Computed values

Q: What does GW (G0W0 from LDA) give for lonsdaleite silicon (-0.75% (0001) biaxial strain)?
A: The computed band gap is 1.00 eV.
Experimentally, unstrained Si (4-layer polytype, P63/mmc) has a band gap of 1.2 eV (optical transmission).

Task: estimate the HSE06 result for CsCuCl2 [Cmcm].
Answer: computed band gap 3.62 eV

Q: What does HSE06 give for a two-dimensional (2D) nanosheet of MgCdCl4 (+2% in-plane uniaxial strain perpendicular to the shortest lattice vector)?
A: The computed band gap is 5.75 eV.

Task: estimate the HSE06@PBE result for a two-dimensional (2D) nanosheet of ZrPtS2Se2.
Answer: computed band gap 1.25 eV

Q: What does RPBE give for Ti3PtSi4 [Pm] (ε_[001] = -3%, uniaxial)?
A: The computed band gap is 0.00 eV.

Task: estimate the GW (G0W0 from PBE) result for Ga2AlAs2Sb [Cm] (-2.25% uniaxial strain along [001]).
Answer: computed band gap 1.14 eV

Task: estimate the rVV10 result for WHf3Se5Te3 [P3m1] (same cell size and shape as WMo3Se5Te3).
Answer: computed band gap 0.00 eV

Q: What does HSE06 give for Sr2HfRuO6 [P4/mmm]?
A: The computed band gap is 0.00 eV.

Task: estimate the GW (G0W0 from LDA) result for HfSSe [P3m1] (+0.5% (0001) biaxial strain).
Answer: computed band gap 1.21 eV

Q: What does LAK give for SiTiN [Pmn2_1]?
A: The computed band gap is 0.00 eV.

Q: What does HSE06+D3(BJ)-ATM give for MgZnO2 [P3m1] (at 15 GPa)?
A: The computed band gap is 3.76 eV.
Experiment gives Mg0.5Zn0.5O (alloy) a band gap of 4.5 eV (film, metastable solid solution).

Task: estimate the r2SCAN result for InGa3Al2N6 [Cm] (ε_[010] = +2%, uniaxial).
Answer: computed band gap 2.25 eV